When Zr2Ni (I4/mcm) is measured, the volume is 18.32 Å³/atom (diffraction). At the PBE level, CuAl2-type Zr₂Ni shows a cell volume per atom of 18.4 A^3/atom.

At the revPBE+D3 level, EuGa2Se4 (space group Fddd) shows a net spin moment of 0.00 μB per atom.

Measurements on NdB6 (Pm-3m) find a bulk modulus of 205 GPa (200 K, from elastic constants). At the revPBE+D3 level, NdB₆ (space group Pm3̄m, #221) shows a bulk elastic modulus of 182 GPa.

At the r2SCAN+D3 level, Ba2V4Te3O18 (space group C2/c) shows a length of lattice vector a of 19.750 Å, a cell parameter along the b axis of 5.581 Å, a c of 14.756 Å and a crystallographic angle β of 98.99 deg.